Calculated properties

## monoclinic BrClILi3 (Cc), under biaxial strain of +0.75% in the (100) plane
WC results
calculated energy gap: 4.29 eV

## 1T-platinum disulphide (P-3m1), shear strain of +2.25% between the [1-100] and [0001] directions
M05-2X results
calculated energy gap: 3.16 eV
experiment: unstrained PtS2 (P-3m1): band gap 0.7 eV (powder, quoted from Hulliger)